First-principles data

Formula	Symmetry	Case	measured	Method	Remark	Result
ZnSrSeO$_{5}$	C2/c	-	-	PBEsol	doubtful	static dielectric constant κ 18
Rb$_{2}$ClBr	P4/mmm	-	-	LDA	-	V/N 35 Å3/atom
Ta$_{3}$W$_{2}$	C2/m	-	-	HSE06	-	formation energy from the elements -0.1 eV per atom
perovskite bismuth indate	Pna2$_{1}$	+1.5% biaxial strain in the (010) plane, other dimensions held	-	HSE06	-	lowest zone-center optical phonon frequency (negative if imaginary) -50.00 1/cm
LiO	P-62m	-	LiO (P63/mmc): optical gap = 3.0 eV (powder, 295 K, UV/Vis diffuse reflectance)	PBEsol	-	computed bandgap energy 1.9 eV
In$_{2}$Pd$_{3}$W	P4/mmm	-	-	r2SCAN	-	lowest zone-center optical phonon frequency (negative if imaginary) 58.94 1/cm
NbRbS$_{3}$	Cmc2$_{1}$	-	-	r²SCAN0	-	computed direct gap E$_{g}$,dir 1.487 eV
CdMgO$_{2}$	R3m	+3.6% biaxial strain in the (0001) plane, other dimensions held	-	r2SCAN	-	computed bandgap energy 1.2 eV
PdO$_{2}$F	C222$_{1}$	-	-	PBEsol	-	lowest zone-center optical phonon frequency (negative if imaginary) 117.5 1/cm
AlZn$_{2}$Au$_{4}$	I4/mmm	-	-	MACE-MPA-0 (machine-learned potential)	-	G$_{H}$ 13.75 GPa; VRH Young's modulus 39.60 GPa; single-crystal elastic constant C11 110.4 GPa; single-crystal elastic constant C12 110.0 GPa; single-crystal elastic constant C13 109.1 GPa; single-crystal elastic constant C33 121.6 GPa
Al4AuCu	I422	-	-	PET-MAD-S 1.6 (machine-learned potential)	-	K$_{0}$ 117 GPa
Cu$_{2}$Y$_{2}$TeS$_{3}$	Cm	-	-	PBEsol	-	V/N 21 Å3/atom